Computed values

With r²SCAN+U, we obtain for FeRuTcO6 (C2) a m_net per magnetic atom (spins free to rotate) of 1.67 μB. Calculations on Ba2MgAlN3 (P-1) with r2SCAN meta-GGA yield an E_f of -1.00 eV per atom. With r²SCAN+rVV10, we obtain for SnMo2O5 (P2_1/c) a mean atomic volume of 13.0 Å3/atom. With r2SCAN meta-GGA, we obtain for VCrGe2 (Cmmm) an E_f of -0.09 eV per atom. With PBEsol+DMFT at 600 K with a fixed double counting, paramagnetic, we obtain for HfTiMnNiSi2 (P2_1/m) (double counting: fixed, bands: pbesol, kelvin: 600) a gap in the paramagnetic DMFT spectral function of 0.0 eV, a DMFT mass renormalization of 2.74, a coefficient of the T-linear electronic heat capacity per formula unit in DMFT of 39.2 mJ/(mol K²), a long-lived local magnetic moment (DMFT) of 1.71 μB and an instantaneous local moment (DFT+DMFT) of 2.54 μB. Calculations on ZrF4 (C2/m) (ISPIN = 1) with r²SCAN+rVV10 yield a mean atomic volume of 11.5 Å3/atom. When ZrF4 (P42/m) is measured, the volume is 12.04 Å³/atom (293 K, diffraction). Calculations on Mg2Ta2O5 (P-1) with r2SCAN meta-GGA yield a density of 8.09 g/cm^3, a signed distance to the hull of all other phases (positive above) of 65 meV per atom, a cohesive energy of 6.49 eV per atom and a DOS at the Fermi level of 0.08 per eV per atom. Calculations on Sr3LaWN5 (P2_1/c) with r2SCAN meta-GGA yield a density of 6.00 g/cm^3, a signed distance to the hull of all other phases (positive above) of 40 meV per atom and a cohesive energy of 5.34 eV per atom. Calculations on Te2Se (P63mc) with r²SCAN+rVV10 yield an incompressibility of 28 GPa. With r2SCAN meta-GGA, we obtain for AuInHfO5 (P2_12_12_1) a total magnetic moment per atom of 0.00 μB per atom. Calculations on Ca3FeO4 (Pmmm) with r2SCAN meta-GGA yield a mean atomic volume of 13.2 Å3/atom. Calculations on the Ba2SrWO6(2 1 0) surface (Fm-3m) with r2SCAN meta-GGA yield a surface energy σ of 0.96 J/m2.